formula	symmetry	case	functional	remark	result	observed
TiHf3O8	P-4m2	in the Hf3ZrO8 lattice	DFT-PBE	-	hole conductivity effective mass (directional harmonic mean) 1.585 m_e	-
hexagonal zinc selenide	-	initialized in the wurtzite phase	HSE06@PBE	-	calculated energy band gap 2.41 eV	band gap 2.8 eV (wurtzite)
PdTe2	P-3m1	+1.2% biaxial strain in the (0001) plane	DFT-PBEsol	-	lowest optical phonon frequency at Γ (imaginary shown as negative) 77.30 cm⁻¹	-
NbBiC2	P3m1	-	DFT (LDA)	-	density of states within about 0.4 eV of the Fermi energy 0.361 states/eV per atom	-
rock-salt calcium sulfide	-	(001) biaxial strain, ε_∥ = +1.5%, ε_⊥ = 0	optB88-vdW	-	hole conductivity effective mass (directional harmonic mean) 0.512 m_e; ΔE vs. the undeformed cell 4.560 meV atom⁻¹; average in-plane stress (tensile positive) 2.192 GPa	-
ZrHf3O8	Pmm2	(100) in-plane biaxial strain of +1.2%	DFT-PBE	-	a-axis lattice constant 3.564 angstrom; lattice constant b 7.280 angstrom; lattice constant c 5.305 angstrom; volumetric mass density 9.105 g/cm³; average nearest-neighbour interatomic distance 2.061 angstrom; minimum first-shell coordination distance d_min of Zr 2.063 angstrom	-
indium monotelluride	P-6m2	(0001) in-plane biaxial strain of +0.75%	PBE+D4	without LO-TO splitting	highest phonon wavenumber at q = 0 (without LO–TO splitting) 200 cm⁻¹	-
CoAsO3	R3c	-	DFT-PBE	doubtful: the gap is so narrow that the bands may be crossed or inverted	calculated energy band gap 0.13 eV	-
TbH2	Fm-3m	-1.5% biaxial strain in the (111) plane	DFT-PBEsol	not the ground state	⟨v_F⟩ 0.586 10⁵ m/s; degree of spin polarisation around E_F -92.91 %; largest local spin magnetic moment μ_spin 5.780 Bohr magnetons; ΔE vs. the undeformed cell 2.829 meV atom⁻¹; average in-plane stress (tensile positive) -2.715 GPa	unstrained TbH2 (Fm-3m): ordered moment 7.9 μB (for Tb, 4 K, powder neutron diffraction)
Ag3Nb	Pm-3m	-	DFT-PBE	without LO-TO splitting	highest phonon wavenumber at q = 0 (without LO–TO splitting) 136 cm⁻¹	-
Zr2N2O	I4/mmm	at 4.5 GPa	GW (G₀W₀@PBEsol)	-	calculated energy band gap 2.74 eV	-
Al3B5As8	Pm	-	DFT-PBEsol	-	formation energy 0.18 eV/atom	-